{"compound": "Ta2O5", "space_group": "C2/m", "method": "GW (G0W0@r2SCAN)", "calculated Eg (direct) [eV]": 4.90, "quasiparticle weight at the valence band maximum": 0.75, "Z_CBM": 0.81, "bandgap calculated with spin–orbit coupling (SOC) [eV]": 4.18, "calculated min. direct gap (incl. SOC) [eV]": 4.85, "experiment": "Ta2O5 (Amm2): band gap = 4.0 eV (powder, diffuse reflectance); Ta2O5 (phase not stated): band gap = 3.9 eV"}
{"compound": "CrAcGeO6", "space_group": "P-31c", "method": "r2SCAN+U", "local magnetic moment on Cr [μ_B]": 1.03, "local magnetic moment on O [μ_B]": -0.04}
{"compound": "AuCeNaSe3", "space_group": "P2_1/m", "method": "r2SCAN+rVV10", "saturation magnetization [T]": 0.019, "spin polarization P at the Fermi energy [%]": 89}
{"compound": "Tl2RbSF", "space_group": "P2_1/m", "method": "r2SCAN+rVV10 shifted to the HSE06 gap", "n(0)": 2.47, "high-frequency dielectric constant ε∞": 6.12, "refractive index at a wavelength of 589 nm": 2.82, "long-wavelength birefringence": 0.327, "589 nm birefringence": 0.502, "direct absorption onset at α = 1 μm⁻¹ [eV]": 2.52}
{"compound": "SnZnKCs", "space_group": "P2_1/m", "method": "r2SCAN shifted to the HSE06 gap", "n(0)": 3.04, "high-frequency dielectric constant ε∞": 9.26, "refractive index at a wavelength of 589 nm": 4.07, "long-wavelength birefringence": 0.626, "589 nm birefringence": 1.111, "direct absorption onset at α = 1 μm⁻¹ [eV]": 1.32}
{"compound": "SrMgNi4", "space_group": "F-43m", "method": "r2SCAN + spin-orbit coupling", "orbital magnetic moment of nickel with spins along the a axis [μ_B]": 0.039}
{"compound": "Ca2LaNi4In2", "space_group": "C2/m", "method": "r2SCAN", "density of states at the Fermi level [per eV per atom]": 0.61}
{"compound": "C22H32N2NiO10", "space_group": "P1", "method": "HSE06", "calculated band gap [eV]": 4.54}
{"compound": "TiMnO3", "space_group": "Cmcm", "method": "r2SCAN+U", "electron effective mass for density of states calculations [m_0]": 2.6, "effective density of states at the conduction band edge at 300 K [cm⁻³]": 1e+20, "energy separation to the next conduction band of the same spin [eV]": 0.10, "effective mass of a hole (m*h) [m_0]": 1.5, "hole density-of-states effective mass [m_0]": 2.6, "effective density of states at the valence band edge at 300 K [cm⁻³]": 1e+20}
{"compound": "Sn3Zn2O8", "space_group": "C2/m", "method": "r2SCAN", "compression modulus [GPa]": 138}
{"compound": "In2Eu3P4", "space_group": "Pnnm", "method": "r2SCAN+rVV10", "shear modulus [GPa]": 35.4, "modulus of elasticity [GPa]": 87.1, "Poisson's ratio ν": 0.23, "crystallographic density Dx [g/cc]": 6.03, "bulk modulus of elasticity [GPa]": 51.7, "universal anisotropy": 0.60, "experiment": "density = 5.836 g/cm³ (orthorhombic, 90 K, calculated from X-ray cell)"}
{"compound": "Zn2Ni9Zr", "space_group": "R-3m", "method": "r2SCAN", "unscreened plasma frequency [eV]": 3.32, "root mean square (RMS) electron velocity on the Fermi surface [×10⁵ m/s]": 2.49, "product of resistivity and mean free path [×10⁻¹⁶ Ω m²]": 13.5, "lowest free-carrier plasma energy [eV]": 2.93, "maximum plasma frequency [eV]": 3.49, "ρλ along the most favorable axis [×10⁻¹⁶ Ω m²]": 13.0}
{"compound": "SnGa6Mg", "space_group": "P4/mmm", "method": "r2SCAN", "abs. cross section per particle volume (small sphere in water, 400–700 nm) [μm²/μm³]": 2.8, "abs. cross section per particle volume (small sphere in water, 700–1350 nm) [μm²/μm³]": 0.84}
{"compound": "PuNp2K3S6", "space_group": "C2/m", "method": "r2SCAN+rVV10 shifted to the HSE06 gap", "n(0)": 2.50, "high-frequency dielectric constant ε∞": 6.23, "refractive index at a wavelength of 589 nm": 2.24, "long-wavelength birefringence": 0.548, "589 nm birefringence": 0.067, "direct absorption onset at α = 1 μm⁻¹ [eV]": 1.64}
{"compound": "NbScO4", "space_group": "C2/m", "method": "r2SCAN", "mean Bader charge on scandium atoms [e]": 2.13, "mean Bader charge on niobium atoms [e]": 2.86, "mean Bader charge on oxygen atoms [e]": -1.25}
{"compound": "Ca2MnNi4Ge3", "space_group": "P-4m2", "method": "r2SCAN", "largest sphere-integrated spin magnetic moment [μ_B]": 3.66}